Formula & Symmetry & Case & Functional & Remark & Result & experiment \\
\hline
cubic InAs & F-43m & - & HSE06 (as a correction to r2SCAN forces) & - & length of lattice vector a 6.109 Å & a = 6.058 Å (zincblende, 300 K) \\
(110) superlattice composed of the perovskites SrTiO₃ and BaZrO₃ & - & period of 2 + 2 cation layers, stress-free P2 structure, a ≤ b in pseudocubic notation & LDA & not checked against measurements & length of lattice vector a 3.986 Å; lattice parameter b 4.002 Å; c 4.063 Å; cell volume divided by the number of formula units 64.82 Å^3; average inter-octahedral bond angle at the shared anions 169.3 deg; largest absolute difference between a cell angle and 90° 0.1 deg & - \\
polar orthorhombic (Pca21) ZrO2 with Al on 6.25% of the cation sites and compensating vacancies on 1.56% of the O sites, with the dopants filling adjacent cation planes in turn, normal to the polar phase's b axis & - & stress-free, Zr30Al2O63 cell & PBEsol & not checked against measurements & unit-cell dimension a 5.252 Å; lattice constant b 5.040 Å; lattice parameter c 5.072 Å & - \\
B2 RuAl & Pm-3m & - & PBEsol & - & length of lattice vector a 2.976 Å & a = 2.992 Å (diffraction) \\
polar Pca2₁ phase of Hf₀.₅Zr₀.₅O₂ with 6.25 cat.% Lu and compensating vacancies on 1.56% of O sites & - & film orientation (111), 0% biaxial strain, Hf₁₅Zr₁₅Lu₂O₆₃ simulation cell, one quasi-random structure & r2SCAN+rVV10 & not checked against measurements & unit-cell dimension a 5.250 Å; lattice constant b 5.052 Å; lattice parameter c 5.093 Å & - \\
rutile TiO2 with 1 Zr for Ti in 8 formula units & - & (101) film clamped to the lattice of IrO2, space group P-1, the ideal rutile cell's axes & PBEsol & not checked against measurements; for one orientation of the dopants & length of lattice vector a 4.654 Å; lattice parameter b 4.473 Å; c 2.996 Å; cell volume divided by the number of formula units 31.17 Å^3; largest absolute difference between a cell angle and 90° 1.4 deg & - \\
Li/P co-substituted wurtzite GaN with cation-site fractions of 8.33% Li and 8.33% P & - & σ = 0, single SQS configuration, Ga₄₀Li₄P₄N₄₈ & HSE06 & not checked against measurements & unit-cell dimension a 3.166 Å; lattice parameter c 5.159 Å & - \\
Zn+V co-substituted rocksalt AlN (cation-site fractions: 16.7% Zn, 8.33% V) & - & σ = 0, single SQS configuration, Al₃₆Zn₈V₄N₄₈ & PBEsol & not checked against measurements & unit-cell dimension a 4.105 Å & - \\